DFT results

Crystal & Space group & Case & Theory & Remark & Result & measured \\
\hline
BaMg$_2$P$_2$O$_8$ & P-3, #147 & - & HSE06 hybrid DFT & - & lattice constant a 5.333 Å; lattice constant c 8.082 Å; density 3.136 g/cm³; mean distance to the nearest neighbour 1.678 Å; shortest distance from O to its first shell of neighbours 1.504 Å; longest distance from O to its first shell of neighbours 1.542 Å & - \\
RbRhS$_2$ & R3m, #160 & - & HSE06 hybrid DFT & - & calculated band gap 2.2 eV & - \\
Zn$_2$V$_3$MnO$_8$ & R-3m, #166 & (0001) plane strained biaxially by +0.75% & DFT (PBEsol) & - & calculated band gap 0.0 eV & - \\
ordered Ti$_4$Sn$_{0.5}$Ge$_{0.5}$N$_2$O & Imm2, #44 & (001) plane strained biaxially by -3.6% & DFT (PBEsol) & - & density of states within about 0.4 eV of the Fermi level 0.474 states/eV per atom; energy relative to the unstrained cell 38.41 meV/atom; mean in-plane stress, positive in tension -15.48 GPa & - \\
MnFe$_8$Pd$_2$Ni & Pmm2, #25 & ε_[001] = +2.4%, uniaxial & HISS & - & calculated band gap 0.0 eV & - \\
CaTiIrAl & P4/nmm & - & optB88-vdW & doubtful: it includes the strain energy of another functional's geometry & energy relative to the F-43m order 82.19 meV/atom & - \\
Sn2Cd2Se3Te & C2/m & at 0.5 GPa & r2SCAN meta-GGA & - & lattice constant a 13.86 Å; lattice constant b 4.235 Å; lattice constant c 7.252 Å; density 6.562 g/cm³; mean distance to the nearest neighbour 2.870 Å; shortest distance from Te to its first shell of neighbours 3.023 Å & - \\
Sc2TiO & P63/mmc & +1% biaxial strain in the (0001) plane & r2SCAN meta-GGA & - & volume 16 Å³ per atom & - \\
Zr$_4$V$_5$ & I4/mmm, #139 & at the lattice parameters of Ta$_4$V$_5$ & r²SCAN+D3(BJ) & - & calculated band gap 0.0 eV & - \\
ordered Mg$_3$Pd$_4$Sb$_{0.5}$As$_{0.5}$ & P2/m, #10 & - & DFT (PBEsol) & - & volume 16 Å³ per atom & - \\
ordered Cd$_{0.25}$Zn$_{0.75}$O & P-4m2, #115 & -2.25% biaxial strain in (001), no Poisson relaxation & DFT (PBEsol) & - & calculated band gap 0.2 eV & Cd0.25Zn0.75O (alloy, P63mc): band gap 2.46 eV (film, near-band-edge luminescence) \\
LuFeSi & P-62m, #189 & - & DFT (PBEsol) & - & density of states within about 0.2 eV of the Fermi level 1.100 states/eV per atom; spin polarisation near the Fermi level -55.33 %; shear modulus (Hill average) 58.37 GPa; Young's modulus (Hill average) 147.5 GPa; largest spin moment on one atom 1.707 μB; energy relative to the Pnma structure 106.6 meV/atom & - \\
TiAg & Pm-3m, #221 & - & AM05 & - & energy of formation 0.1 eV per atom & TiAg (P4/nmm): formation enthalpy -3.199 kJ/mol (powder, direct synthesis calorimetry) \\
PbGe$_3$Te$_4$ & R-3m, #166 & - & HSE06 hybrid DFT & - & calculated band gap 0.7 eV & - \\
Hf$_2$ZrSnS$_8$ & P1, #1 & at p = 1 GPa & rev-vdW-DF2 & - & calculated band gap 0.4 eV & - \\
K$_2$CaPbCl$_6$ & Fm-3m, #225 & - & HSE06 hybrid DFT & - & mean electron mass 0.71 electron masses & - \\
Pt$_3$Cu$_5$ & I-4m2, #119 & - & DFT (PBEsol) & - & density of states within about 0.2 eV of the Fermi level 0.545 states/eV per atom & - \\
Sc$_5$AgS$_8$ & F-43m, #216 & - & SCAN+rVV10 & - & calculated smallest direct gap 1.733 eV & - \\
HfSn$_2$PtSe$_8$ & P3m1, #156 & - & r2SCAN meta-GGA & doubtful: it includes the strain energy of another functional's geometry & energy of formation -0.7 eV per atom & - \\
lithium orthotantalate (Li$_3$TaO$_4$) & Pmn2$_1$, #31 & at p = 5 GPa & HSE06 hybrid DFT & - & lattice constant a 6.822 Å; lattice constant b 5.824 Å; lattice constant c 4.029 Å; density 5.514 g/cm³; mean distance to the nearest neighbour 1.908 Å; shortest distance from Ta to its first shell of neighbours 1.860 Å & - \\
Ca$_2$SeF$_2$ & P-3m1, #164 & - & DFT (PBEsol) & - & static permittivity 10 & - \\
CrNi$_2$Al & Fm-3m, #225 & - & r2SCAN meta-GGA & - & density 6.765 g/cm³; mean distance to the nearest neighbour 2.502 Å; lattice constant a 5.777 Å; mean distance from the Cr site to its 8 nearest neighbours 2.502 Å & - \\
Nb$_4$W$_2$RhCu & R-3m, #166 & - & HSE06 hybrid DFT & - & density of states within about 0.2 eV of the Fermi level 0.541 states/eV per atom & - \\
ordered Cd$_{0.25}$Hg$_{0.25}$Zn$_{0.5}$S & Ama2, #40 & - & N12 & - & energy of formation -0.5 eV per atom & - \\